compound & space group & system & method & remark & result & observed \\
\hline
ordered Zr2Si0.5Ge0.5 & Imma & - & HSE06 & - & theoretical energy gap 0.0 eV & - \\
Rb3Cr3Se2S4 & P1 & - & PBEsol & - & G_VRH 31.93 GPa; polycrystalline Young's modulus (Hill) 80.36 GPa; frequency of the highest optical mode at Γ in the computed cell 302.4 cm-1; maximum site-projected spin moment 2.879 μB; mixing enthalpy with respect to R3m RbCrSe2 and R3m RbCrS2 8.595 meV atom⁻¹; VRH Poisson's ratio 0.259 & - \\
BaAl2Po4 & I422 & - & HSE06 & - & formation enthalpy -0.8 eV per atom & - \\
wurtzite-stannite Cu2ZnSiS4 & - & - & GW (G0W0 from r²SCAN) & - & theoretical minimum direct energy gap 2.276 eV & smallest direct gap = 3.32 eV (wurtz-stannite, 300 K) \\
Sn3GeS2Se6 & P3m1 & (0001)-plane biaxial strain: -0.8% & TM & doubtful: the gap is so narrow that the bands may be crossed or inverted & theoretical energy gap 0.1 eV & - \\
Sr2AgO2Cl & R-3m & - & PBEsol & - & bulk modulus 55 GPa & - \\
Ca3Se2Te & P-3m1 & at 3 GPa & HSE06 & - & theoretical energy gap 2.2 eV & - \\
Y2ZnIn & P4/mmm & +2.4% [001] uniaxial strain & HISS & - & theoretical energy gap 0.0 eV & - \\
In2Ga2S3Se & Cm & (100)-plane biaxial strain: +1% & r2SCAN & - & theoretical energy gap 1.2 eV & - \\
RbKZn2Sb2 & P-3m1 & - & LDA & - & theoretical minimum direct energy gap 0.424 eV & - \\
AcAgOS & P4/nmm & - & PBEsol & - & mh* (harmonic average over directions) 0.470 m_0; G_VRH 38.76 GPa; polycrystalline Young's modulus (Hill) 100.0 GPa; elastic tensor component C11 156.2 GPa; elastic tensor component C12 51.00 GPa & - \\
InGaCdO4 & Imma & - & LDA & - & cell volume per atom 12 A^3/atom & - \\
Cd3In2O6 & R3m & - & PBEsol & - & elastic tensor component C44 21.48 GPa; VRH Poisson's ratio 0.408; polycrystalline longitudinal sound velocity 4.868 km/s; aggregate shear-wave velocity VS 1.921 km/s; θD^el 263.6 K & - \\
Rh3Sn & I4/mmm & (100)-plane biaxial strain: -3% & HISS & - & theoretical energy gap 0.0 eV & - \\
VIr2Zn & P4/mmm & at 4 GPa & PBEsol & - & DOS near EF (about ±0.2 eV) 0.738 states/eV per atom; average Fermi velocity 5.128 10⁵ m/s & - \\
Nb5Ni & Cmmm & (001)-plane biaxial strain: -2% & HSE06 & - & cell volume per atom 16 A^3/atom & unstrained Nb5Ni (Fd-3m): volume = 16.44 Å³/atom (diffraction) \\